Computed values

According to DFT (LDA), VTi4CN4 (R3m) (biaxial ε∥ = +1.5%, (0001) plane) has a cell volume per atom of 9.3 Å3/atom.
According to PBE+D3(BJ), alpha-BeI2 (Ibam) (+0.8% uniaxial strain along [001]) has a cell volume per atom of 33.5 Å3/atom. In experiments on unstrained BeI2 (Ibam), the volume is 34.29 Å³/atom (diffraction).
At the SevenNet-l3i5+D3(BJ) (machine-learned potential) level, wurtzite aluminum arsenide (biaxial ε∥ = -2%, (10-10) plane) shows a cell volume per atom of 22.3 Å3/atom. Experiment gives unstrained AlAs (F-43m) a volume of 22.67 Å³/atom (diffraction).
At the optB88-vdW level, AlNbTiC (P-6m2) (P-6m2-ordered, unlike-pair fraction 0%) shows a cell volume per atom of 14.4 Å3/atom.
According to DFT-PBEsol, Bi4AsO4I (C2/m) (-1.5% [001] uniaxial strain) has a cell volume per atom of 19.4 Å3/atom.
According to DFT-PBEsol, silicon carbide (P63/mmc) has a cell volume per atom of 10.9 Å3/atom. When SiC (R3m) is measured, the volume is 10.33 Å³/atom (diffraction).
According to WC, Ca (Fm-3m) (at 8 GPa) has a cell volume per atom of 30.3 Å3/atom.
According to DFT-PBE, lanarkite-type dilead molybdate (+2% [010] uniaxial strain) has a cell volume per atom of 18.8 Å3/atom. When unstrained Pb2MoO5 (C2/m) is measured, the volume is 17.19 Å³/atom (293 K, diffraction).
At the DFT (LDA) level, Co7Ge4 (P-6m2) (+1.5% biaxial strain in the (0001) plane) shows a cell volume per atom of 11.7 Å3/atom.
According to PET-OMAD-S (machine-learned potential), GaScO3 (R3c) (+0.8% uniaxial strain along [11-20]) has a cell volume per atom of 10.6 Å3/atom.
According to DFT-PBE, Hf2InKO6 (I-42m) (P = 4 GPa) has a cell volume per atom of 12.9 Å3/atom.
At the DFT-PBE level, AlSc2N3 (P-3m1) shows a cell volume per atom of 10.5 Å3/atom.